DFT results

| crystal | symmetry | case | functional | remark | result | measured |
|---|---|---|---|---|---|---|
| gas-phase dissociation SnH3(NHtBu) → SnH3 + NHtBu | - | - | B2GP-PLYP-D3(BJ)//ωB97X-D3(BJ) | not checked against measurements | energy required to break the bond at T = 0 K 2.93 eV | - |
| Si(001)-(2×1):Cl surface | - | band of the Ge-Cl stretch of Cl bonded to Ge (one mode per cell) at the reacting site before the step SiCl2(g) + Cl* → SiCl3* (at a surface Ge atom next to Si), in-plane cell area of 2.4 nm² | rev-vdW-DF2 | not checked against measurements | IR band intensity per simulation cell (electric field along the surface normal) 7.6 km/mol | - |
| MnP-type RhSi(010) under a thin melt-quenched SiO2 layer | - | layer of 38 atoms per nm², mean of 2 samples, 142 Å² surface cell | r2SCAN + Boltzmann transport | this method missed its lab check on pure metals; a learned potential made the layer | fraction of drift momentum lost in surface scattering, 1 - p (0 if specular) 0.929; Δρ·d per surface, thick-film limit, averaged over current directions 185.01 μΩ cm nm; excess resistivity × film thickness per surface, thick-film limit, for current flow along [100] 322.54 μΩ cm nm; excess resistivity × film thickness per surface, thick-film limit, for current flow along [001] 48.81 μΩ cm nm | - |
| amorphous Al2O3 surface at a coverage of 7.2 OH per nm² | - | C atom (bonded to 2 H, O and C) of intact adsorbed EtOH, surface coverage 0.90 nm⁻² | r2SCAN+rVV10 | one small patch, and a learned potential made the glass; the surface is metastable, as it has a lower form | C-H bond distance 1.09 angstrom; C-O bond distance 1.45 angstrom; bond distance R(C–C) 1.51 angstrom; height along the surface normal, measured from the adsorbate-free slab's topmost heavy atom 1.0 angstrom | - |
| monoclinic hafnium(IV) oxide | P21/c | point defect Si_O, Wyckoff position 4e, coordinated by 3 Hf and 1 O at an average distance of 2.19 Å | DFT-r2SCAN | - | silicon Bader net charge at a total defect charge of +6 3.29 e; silicon Bader net charge at a total defect charge of +4 1.93 e; silicon Bader net charge at a total defect charge of +2 0.74 e; silicon Bader net charge at a total defect charge of 0 -0.32 e; silicon Bader net charge at a total defect charge of -2 -1.41 e; silicon Bader net charge at a total defect charge of -3 -1.48 e | - |
| hydroxylated monoclinic ZrO2(-111) with terminal OH, bridging OH and H2O densities of 2.3, 2.3 and 2.3 nm⁻² respectively | - | band of the bend of OH bonded to two Zr (the lower in wavenumber of 2 such; 3 modes per cell), in-plane cell area of 1.3 nm² | DFT-PBEsol | not checked against measurements; rough, from few k-points | absolute IR intensity A per cell (E ∥ surface, both directions summed) 430 km/mol | - |
| amorphous In-Ga oxide (In:Ga = 1:1) | - | O atom (bonded to 2 In and 1 Ga; 2.99 Å from the defect) at an O vacancy (charge +2; the missing O was bonded to 1 In and 2 Ga; nearest metals Ga at 1.7 Å, Ga at 1.8 Å, In at 2.1 Å, Ga at 3.0 Å and Ga at 3.2 Å) | HSE06 on r2SCAN geometries | such values missed their lab check; a learned potential made the glass | NQCC C_Q for ¹⁷O 5.55 MHz | - |
| Ga-site-doped InGaZnO4 (R3m, Nb/(Nb + Ga) = 6.25 at.%, N_Nb = 7.7×10²⁰ cm⁻³) | - | Ga/Zn layer-ordered crystal, periodic neutral dopants on C_s sites, pristine r2SCAN cell, no SOC | TASK on r2SCAN geometries | the same calculation in HSE06 missed its lab check; another form is close in energy, and other methods may prefer it | calculated Δ(E_C − E_V) on doping for the host-like band edges 0.033 eV | - |
| amorphous In-Ga-Zn oxide (In:Ga:Zn = 3:1:1) | - | O atom (bonded to 2 In and 1 Zn at 1.97 to 2.26 Å), defect-free, quenched sample 2 | r2SCAN with semicore states | such values missed their lab check; a learned potential made the glass | NQCC C_Q for ¹⁷O 3.47 MHz | - |
| pristine (111) facet of Rh | - | ordered monolayer of the thiol C18H38S (R-SH → RS* + ½ H2, R = octadecyl), 4.6 molecules per square nanometre, with 2 in the computational cell | rev-vdW-DF2 | - | total number of gauche linkages in the tails 0 per cell; average number of bonds anchoring the adsorbate to the surface 2.5 per molecule; average adsorbate–substrate bond length d(S–Rh) 2.39 angstrom | - |
| polar orthorhombic (Pca21) Hf0.5Zr0.5O2 with Lu on 12.5% of the cation sites and compensating vacancies on 3.12% of the O sites | - | stress-free, one quasi-random Hf14Zr14Lu4O62 cell, uniform polarization reversal with oxygen crossing the cation planes, through Pbcm | r2SCAN+rVV10 | - | V_TS per cation 33.51 Å^3; calculated bandgap (at the transition state) 3.7 eV | - |
| interstitial O at the asymmetric 22° grain boundary (10 -9 -1 7)/(5 -11 6 7) in hcp Ru | - | site ranked 1 of 136 from the most stable by a learned potential, 0.84 solute atoms per nm² | DFT-r2SCAN | - | shortest O–Ru interatomic distance 1.95 angstrom; net atomic charge of the O solute from Bader analysis -0.98 e; Voronoi polyhedron volume of the O impurity 11.4 Å^3 | - |
| amorphous In-Ga-Zn-O (In:Ga:Zn = 4:2:3) | - | O atom (neighbours Zn at 2.09 Å (which has 4 O), In at 2.16 Å (5 O), In at 2.17 Å (6 O), In at 2.22 Å (5 O); 2.58 Å from the defect) at an O vacancy holding one H (charge +1; as H on metal; the missing O was bonded to 3 In and 1 Zn; nearest metals In at 2.1 Å, In at 2.3 Å, Zn at 2.4 Å, In at 2.7 Å and Zn at 3.1 Å) | LAK on r2SCAN geometries | such values missed their lab check; a learned potential made the glass | NQCC C_Q for ¹⁷O -2.22 MHz; EFG asymmetry parameter η 0.78 | - |
| Cu (copper) | Fm-3m | Os on Cu's site at the extrinsic stacking fault on (111) | PBEsol on r2SCAN geometries | not checked against measurements | E_seg at the site nearest the fault plane, negative for binding 0.036 eV; ΔE_seg (most favorable site near the fault, negative = segregation favored) 0.015 eV | - |
| ligand exchange reaction [ZrF(OH)(H2O)6]²⁺ + HF → [ZrF2(H2O)6]²⁺ + H2O in water | - | - | LC-ωPBE-D3(BJ)/SMD//B3LYP-D4 with no outer waters | not checked against measurements, and ωB97M-V/SMD's mean absolute error on binding constants is 8.1 log units | log K_eq at 25 °C 10.0 | - |
| the gas-phase dissociative electron attachment e⁻ + TeHPh → TeH⁻ + Ph | - | - | PBE0-D3(BJ)//ωB97X-D3(BJ) | not checked against measurements | thermodynamic threshold energy at 0 K 0.65 eV | - |
| bare TiN(100) surface | - | Al atom (bonded to O and 2 C, and to N of the surface) of intact adsorbed AlMe2(OiPr), surface coverage 0.86 nm⁻² | r2SCAN ΔSCF on r2SCAN+rVV10 geometries | its lab check passed, but had no case like this; its calibration, in a metal, may not carry over; the hole is probably overscreened in this small cell | Al 2p3/2 core-level binding energy relative to E_F (calibrated against one experimental peak) 73.88 eV | - |
| dissociative electron capture by gaseous SnH2(NH3) to form atomic hydrogen and SnH(NH3)⁻ (a loose cluster of fragments) | - | - | CCSD(T)//ωB97X-D3(BJ) | not checked against measurements | thermodynamic threshold energy at 0 K 2.00 eV | - |
| CaF2 | Fm-3m | interstitial C | DD-RSH-CAM | - | minimum C–F interatomic distance in charge state +2 1.39 angstrom; minimum C–F interatomic distance in charge state +1 1.42 angstrom; minimum C–F interatomic distance in charge state 0 1.36 angstrom; minimum C–F interatomic distance in charge state -1 1.52 angstrom; minimum C–Ca interatomic distance in charge state -2 2.27 angstrom; minimum C–Ca interatomic distance in charge state -3 2.14 angstrom | - |
| 2H-tungsten(IV) sulfide | P63/mmc | point defect I_S, atoms exchanged with reservoirs of the pure elements | rev-vdW-DF2 with HSE06 band edges | not converged with the cell's size; not checked against measurements | formation energy ΔE_f with the Fermi level at the center of the bandgap 2.60 eV; favoured charge state with the Fermi energy at the middle of the band gap 1 e | - |
| TiRe | Pm-3m | - | RPBE | - | length of lattice vector a 3.1356 angstrom | a = 3.118 Å (diffraction) |
| F⁻-promoted hydrolytic cleavage of the Si–N bond of Si(NH2)2F-NHSiH3 (a cluster representing silicon nitride) in water | - | 3 additional explicit water molecules, 1 M etchant, associative mechanism | r2SCAN-D4/SMD//B3LYP-D4 | this method missed its lab check | Gibbs free energy of association of the separated reactants into the reactant complex at 25 °C 14.3 kJ/mol; Gibbs free energy difference ΔG at 25 °C of transition state 1 (Si-O formation accompanied by H transfer) with respect to the sum of the isolated reactants 57.9 kJ/mol; relative Gibbs energy of intermediate 1 (adduct, 25 °C, separated reactants = 0) 33.0 kJ/mol; Gibbs free energy change from the isolated reactants to the second transition state (involving 2 H transfers) at 25 °C 32.7 kJ/mol; ΔG(IM2) relative to isolated reactants (adduct, T = 25 °C) -24.1 kJ/mol; free energy at 25 °C of the third activated complex (2 hydrogen transfers) with the separated reactants taken as zero 34.9 kJ/mol | - |
| trigonally bonded (sp²) a-BN | - | one Ne atom, most stable site in a single supercell, center 3.01 Å from the nearest unperturbed host atom, shortest guest–host distance d(Ne–B) = 3.07 Å, static | r2SCAN+rVV10 | the glass is a bond-switching model; bonds of the glass change; counted from a lower form of the glass | atoms-in-molecules (AIM) charge on neon -0.02 e; maximum atomic displacement of the glass 1.51 angstrom; distortion energy of the glass matrix 0.00 eV | - |
| bare NiAl(110) | - | F atom (bonded to Al of the surface; one of 2 alike) of reacted SF6 (split into F3S (on Ni) and 3 × F (on Al)), coverage 1.08 per nm² | RPBE ΔSCF on r2SCAN+rVV10 geometries | its lab check passed, but had no case like this; other products may be lower | F 1s core-level binding energy relative to E_F (calibrated against one experimental peak) 683.46 eV | - |